Simulation summary

When C9H8BrNO2 (No. 2) (at 8 GPa) is calculated with rVV10, the volume is 8 Å³ per atom. Measurements on C9H8BrNO2 (P-1) at ambient pressure find a volume of 11.08 Å³/atom (296 K, diffraction).
When Zr2Co3Ni (R-3m) (+0.75% biaxial strain in the (10-10) plane) is calculated with r²SCAN, the volume is 14 Å³ per atom.
When the Ti-Au-Al compound TiAuAl (No. 194) is calculated with MS-PBEl, the volume is 16 Å³ per atom.
When sodium iron fluoride (NaFeF3) (No. 63) is calculated with GGA-PBEsol, the volume is 11 Å³ per atom. In experiments on it, the volume is 11.95 Å³/atom (300 K, diffraction).
When the Hf-Ga compound Hf2Ga3 (No. 63) is calculated with GGA-PBEsol, the volume is 17 Å³ per atom. Measurements on Hf2Ga3 (Fdd2) find a volume of 17.53 Å³/atom (diffraction).
We ran SevenNet-0 (machine-learned potential) on the Y-Au-Ga compound YAu2Ga2 (No. 129) and found that its volume is 20 Å³ per atom.
We ran rigid-ion Morse (force field) on zinc oxide (ZnO) (No. 156) (+3.6% biaxial strain in the (0001) plane) and found that its volume is 12 Å³ per atom. When unstrained ZnO (P63mc) is measured, the volume is 11.90 Å³/atom (293 K, diffraction).
When the Ru-Co compound RuCo6 (No. 12) (-0.5% biaxial strain in the (100) plane) is calculated with MACE-MPA-0 (machine-learned potential), the volume is 11 Å³ per atom.